DFT results

tetragonal Cu3PSe4 (I-42m)
functional: HSE06
mean atomic volume: 20.8 Å3/atom
measured: Cu3PSe4 (Pmn21): volume = 20.45 Å³/atom (diffraction)